Calculated properties

| compound | symmetry | case | expt. | functional | remark | result |
|---|---|---|---|---|---|---|
| BaSnF4 | P4/nmm | sheet, 2 layers | - | DFT (LDA) | - | IP 5.68 eV |
| CoNiSi4 | P4/mmm | (101) surface, 6.2 Å film | - | DFT-PBEsol | - | work function 5.06 eV |
| ordered Ge₀.₈Si₀.₂ | C2/m, monoclinic | neutral antisite silicon on the germanium sublattice (site 3 of 4), 30-atom simulation cell | undoped Ge0.8Si0.2 (diamond, random alloy, Fd-3m): band gap = 0.85 eV (300 K) | DFT-PBE | - | theoretical largest spacing between adjacent energy levels near the Fermi level 0.296 eV; theoretical electronic gap between occupied and empty levels 0.296 eV |
| ordered AlAs₀.₅Sb₀.₅ | P4̄m2, tetragonal | - | - | DFT-PBEsol | - | me* 0.13 m0 |
| GaAl3As3Sb | Cm | - | - | DFT (LDA) | - | E_form -0.34 eV atom⁻¹ |
| SnSi5C6 | Cm | - | - | GFN1-xTB (tight binding) | - | atomic volume 11.5 Å^3/atom |
| HfN₆Ti₃Zr₂ | P1, triclinic | - | - | DFT-r2SCAN | - | DOS near EF (about ±0.4 eV) 0.389 states/eV per atom |
| inverse Heusler Mn₂RuSi | - | (110)-oriented surface, 4.0 Å thick | - | DFT-r2SCAN | - | DOS near EF (about ±0.2 eV) 0.510 states/eV per atom; spin polarisation near the Fermi level 19.25 %; maximum spin magnetic moment on a single atom 3.825 μ_B |
| GeSb2Se2Te2 | - | sheet | - | HSEsol | - | theoretical largest spacing between adjacent energy levels near the Fermi level 0.827 eV; theoretical electronic gap between occupied and empty levels 0.827 eV |
| L10 FePt | P4/mmm | (110) surface, 9.5 Å film | - | DFT-PBEsol | doubtful | spin polarisation near the Fermi level -49.98 % |
| vanadium(III) oxide chloride (VOCl) | - | substitutional selenium on the chlorine site in a sheet, 25% Se doping | - | DFT-PBEsol | - | DOS near EF (about ±0.4 eV) 0.680 states/eV per atom; spin polarisation near the Fermi level 93.72 %; M_tot per cell 7 μ_B; maximum spin magnetic moment on a single atom 1.739 μ_B |
| L11 CuNi | - | (112̄0)-oriented surface, 5.0 Å thick | - | DFT-PBE | - | theoretical energy gap 0.00 eV |
| CaMg₁₄Nb | P6̄m2, hexagonal | neutral vacancy on the magnesium sublattice (next to 2 Ca and 10 Mg), 48-atom simulation cell | - | DFT-r2SCAN | - | DOS near EF (about ±0.4 eV) 0.536 states/eV per atom |
| Th | Fm-3m | - | shear modulus = 27 GPa, Young's modulus = 78.6 GPa (fcc), C44 = 46.63 GPa (α, fcc, single crystal, 240 K), Poisson's ratio = 0.27 (fcc (α-Th), 298 K, annealed), longitudinal speed of sound = 2.94 km/s (293 K), transverse speed of sound = 1.6 km/s | DFT-r2SCAN | doubtful | Voigt–Reuss–Hill shear modulus 43.37 GPa; Young's modulus E in the Hill approximation 103.1 GPa; elastic stiffness coefficient c44 63.19 GPa; Poisson's ratio νH in the Hill approximation 0.189; aggregate compressional wave velocity VP 3.061 km s⁻¹; vt (polycrystal) 1.896 km s⁻¹ |
| MgCdZn2O4 | Cm | Fe substituting for Zn (site 2 of 2), 1 in 8 | - | DFT-PBE | doubtful: the moment doesn't fit the electron count, so bands are partly filled on this k-mesh | M_tot per cell 4.473 μ_B; maximum spin magnetic moment on a single atom 3.710 μ_B |
| GaAl4Sb5 | Imm2 | (010) surface, 10.9 Å film | - | DFT-PBEsol | - | CBM depth below vacuum 4.34 eV |
| HgMg₄S₄Se₂Zn | Cm, monoclinic | - | - | DFT-r2SCAN | - | theoretical largest spacing between adjacent energy levels near the Fermi level 2.018 eV; theoretical electronic gap between occupied and empty levels 2.018 eV |
| Hf2SSe2Te | P3m1 | neutral Se-on-S antisite, 24-atom cell, from the pure elements | - | PBE+D3(BJ) | - | defect formation energy 0.46 eV |
| SrCa | P4/mmm | (110) surface, 14.4 Å film | - | DFT-PBEsol | - | surface energy γ 0.64 J/m2 |
| MgO₄Ti₂ | Cmcm, orthorhombic | - | - | DFT-PBEsol | - | DOS near EF (about ±0.4 eV) 0.414 states/eV per atom |
| cubic cadmium(II) selenide | F4̄3m, cubic | (110)-oriented surface, 4.4 Å thick | bulk CdSe (sphalerite, F-43m): band gap = 1.7 eV (300 K, direct) | DFT (LDA) | - | theoretical direct gap Eg,dir 1.760 eV |
| iron orthotantalate (FeTaO₄) | C2/m, monoclinic | - | - | LAK | - | net magnetization 0.83 μB/atom |
| orthorhombic dicalcium silicide | - | substitutional cobalt on the calcium site (4-fold site), 1 of 16 replaced | - | DFT-PBEsol | - | energy of substitution 2.09 eV |
| chalcopyrite lithium indium ditelluride | - | - | band gap = 1.46 eV (chalcopyrite) | revTPSS | - | theoretical direct gap Eg,dir 1.593 eV |
| Al₂Co₃GeO₈ | Imm2, orthorhombic | - | - | DFT (LDA) | doubtful | DOS near EF (about ±0.4 eV) 0.526 states/eV per atom; spin polarisation near the Fermi level 6.91 % |
| Mg6AlSn | P-6m2 | In substituting for Mg (site 2 of 2), 1 in 18 | - | DFT-PBE | - | cell length a 6.259 angstrom; lattice parameter c 5.147 angstrom; average distance from the impurity site to the 12 nearest atoms 3.166 angstrom; change in average atomic volume 0.775 % |
| W9Ge6Si10Sb2 | Cm | middle pair | - | DFT-PBE | - | DOS near EF (about ±0.4 eV) 0.251 states/eV per atom; pair interaction energy E_int (negative values indicate attraction) -0.147 eV |
| BiBrCdS₂ | C2/m, monoclinic | substitutional arsenic on the sulfur site (4-fold site), 1 of 12 replaced | - | HSE03 | - | M_tot per cell 1 μ_B; maximum spin magnetic moment on a single atom 0.247 μ_B |
| Co2AgCu | Cm | (010) surface, 3.9 Å film | - | EAM (force field) | - | surface energy γ 1.68 J/m2 |
| GeSc2Te2S2 | I-4m2 | - | - | MACE-MPA-0 (machine-learned potential) | doubtful: the cell and its end members may not have kept one structure | GeSc₂Te₄–GeSc₂S₄ mixing energy (I4̄m2 endmembers as reference) 141.8 meV atom⁻¹ |
| ordered In₀.₄Ga₀.₆As | R3m, rhombohedral | (112̄0)-oriented surface, 6.2 Å thick | - | MACE-MPA-0 (machine-learned potential) | - | surface energy γ 0.49 J/m2 |
| Al₃CuPt | P3m1, trigonal | - | - | DFT-PBE | - | DOS near EF (about ±0.4 eV) 0.214 states/eV per atom |